| crystal | space group | system | functional | remark | result | lab value |
|---|---|---|---|---|---|---|
| Mn2CuAuIn8 | P422 | +2% uniaxial strain along [110] | DFT (PBEsol) | - | magnetic moment per atom 0.0 μ_B/atom | - |
| HgTe2Zn | P63mc | - | DFT (PBE) | without LO-TO splitting | maximum zone-center phonon frequency (no LO-TO splitting) 177 cm⁻¹ | - |
| TiCoGe2 | Pmn21 | - | PET-OMat-S (machine-learned potential) | - | mean atomic volume 14 Å³/atom | - |
| HZO | P-4m2 | at 3 GPa | GW (G₀W₀@LDA) | - | calculated bandgap energy 6.1 eV | - |
| CdSSeSn | - | sheet, -1.6% biaxial strain in its plane | PET-OMat-S (machine-learned potential) | - | minimum optical phonon frequency ω_min at the Γ point (imaginary modes negative) 63.02 cm⁻¹ | - |
| Li2NbS6Ta | R3 | - | optB86b-vdW | - | direction-averaged hole mass mh (harmonic mean) 0.744 m_e | - |
| BCGeV | R3m | - | PBE+D3(BJ) | - | mean atomic volume 11 Å³/atom | - |
| GaNbO6Sr2 | P4/mmm | +3.6% shear strain between [100] and [001] | HSE06@PBE | - | calculated bandgap energy 2.8 eV | unstrained GaNbO6Sr2 (I4/m): band gap 3.8 eV (powder, diffuse reflectance) |
| potassium hydride | Fm-3m | - | DFT (PBEsol) | without LO-TO splitting | maximum zone-center phonon frequency (no LO-TO splitting) 481 cm⁻¹ | - |
| GST124 | - | sheet, +1% biaxial strain in its plane | HSE06 hybrid DFT | doubtful | EA 4.4 eV | - |
| GaGeLu | Imma | - | MACE-MPA-0 (machine-learned potential) | - | bulk modulus 64 GPa | - |
| indium(III) oxide | C2/m | +1% biaxial strain in the (100) plane | r2SCAN meta-GGA | - | E_strain 2.025 meV/atom; ⟨σ∥⟩ (tension positive) 2.537 GPa | - |
| Au2Ga2S3Se | P3m1 | - | PBE+D3(BJ) | - | mean atomic volume 22 Å³/atom | - |
| AlAuTe5Y2 | P3m1 | +2.4% biaxial strain in the (10-10) plane | rev-vdW-DF2 | - | mean atomic volume 31 Å³/atom | - |
| O6PbSnSrTi | Pmm2 | +1.5% biaxial strain in the (001) plane | DFT-LDA | doubtful | electron effective mass 0.91 m_e | - |
| 10H-zinc sulphide | - | +3% biaxial strain in the (10-10) plane | DFT-LDA | - | electron effective mass 0.14 m_e | unstrained ZnS (phase not stated): electron mass 0.28 m_e (300 K) |
| Mg5Zn2O7 | C2/m | - | DFT (PBEsol) | - | electron effective mass 0.28 m_e | - |
| Cl5IPb3 | - | sheet | RPBE | - | electron effective mass 0.48 m_e | - |
| epsilon-indium(III) sulfide | - | - | PET-OMat-S (machine-learned potential) | - | mean atomic volume 23 Å³/atom | volume 21.83 Å³/atom (diffraction) |
| GaSe | I4/mcm | +2.4% uniaxial strain along [110], other dimensions held | r2SCAN meta-GGA | - | calculated minimum direct band gap 0.345 eV | unstrained GaSe (phase not stated): smallest direct gap 2.13 eV (single crystal, 10 K, direct, at zone centre, n=1 exciton energy plus binding energy, excitonic reflection spectrum) |
| Sn2ZrTiO6 | Pmm2 | - | DFT (PBE) | - | mass per unit volume 5.447 g/cm³; nearest-neighbor distance averaged over all atoms 2.008 angstrom; lattice parameter a 3.961 angstrom; unit-cell parameter b 7.853 angstrom; unit cell dimension c 4.632 angstrom; average of the 4 shortest interatomic distances from the Sn site 2.408 angstrom | - |
| Ga5InP6 | P3m1 | - | r2SCAN meta-GGA | - | mean atomic volume 21 Å³/atom | - |
| HfZrC2 | P4/mmm | -3% uniaxial strain along [100] | DFT-LDA | - | minimum optical phonon frequency ω_min at the Γ point (imaginary modes negative) 187.7 cm⁻¹ | - |
| iron chromite | Fd-3m | -1% biaxial strain in the (001) plane | DFT (PBEsol) | doubtful | N(E) within ~0.4 eV of EF 0.452 states/eV per atom; near-EF spin polarization 84.25 % | - |